Computed values

Task: estimate the DFT (r2SCAN) result for CaSn(PO4)2 (space group C2/m).
Answer: CBM effective mass 0.70 m₀

Task: estimate the r²SCAN+rVV10 result for monoclinic C5H5CuN6O (space group P21/c, #14).
Answer: CBM effective mass 2.80 m₀

Q: What does DFT (r2SCAN) give for CsNa(ClO3)2 (space group C2/c)?
A: The CBM effective mass is 2.20 m₀.

Task: estimate the r²SCAN+U result for bartelkeite (PbFeGe3O7(OH)2·H2O).
Answer: CBM effective mass 0.78 m₀

Q: What does r²SCAN+U give for LaMn3Ga4O12 (space group Im-3)?
A: The CBM effective mass is 8.80 m₀.

Task: estimate the DFT (r2SCAN) result for crawfordite (Na3SrCO7P).
Answer: CBM effective mass 0.58 m₀

Q: What does DFT (r2SCAN) give for tetragonal MgBa2F6 (space group I4/mmm, #139)?
A: The CBM effective mass is 0.68 m₀.

Q: What does r²SCAN+rVV10 give for monoclinic C10H6N2O4 (space group C2/c, #15)?
A: The CBM effective mass is 4.90 m₀.

Task: estimate the DFT (r2SCAN) result for monoclinic Mo7Cs2O22 (space group C2/c, #15).
Answer: CBM effective mass 6.70 m₀

When BiTeBr (P3m1) is measured, the electron mass is 0.16 m_e (in the basal plane, Shubnikov-de Haas oscillations).
Task: estimate the r²SCAN+rVV10 result for BiTeBr (space group P3m1).
Answer: CBM effective mass 0.23 m₀

Task: estimate the r²SCAN+U result for cubic Mn2La2O7 (space group Fd-3m, #227).
Answer: CBM effective mass 1.00 m₀

Task: estimate the DFT (r2SCAN) result for tetragonal CuCe2BaS5 (space group I4/mcm, #140).
Answer: CBM effective mass 12.00 m₀

Q: What does DFT (r2SCAN) give for monoclinic PuScCa2N4 (space group P2/m, #10)?
A: The CBM effective mass is 1.80 m₀.

Task: estimate the r²SCAN+U result for monoclinic Cr2FeNaO8 (space group C2/m, #12).
Answer: CBM effective mass 3.40 m₀

Task: estimate the DFT (r2SCAN) result for monoclinic Zr2CaF10 (space group C2/c, #15).
Answer: CBM effective mass 4.20 m₀

Task: estimate the r²SCAN+rVV10 result for cubic Cs4HF3 (space group Pm-3m, #221).
Answer: CBM effective mass 0.64 m₀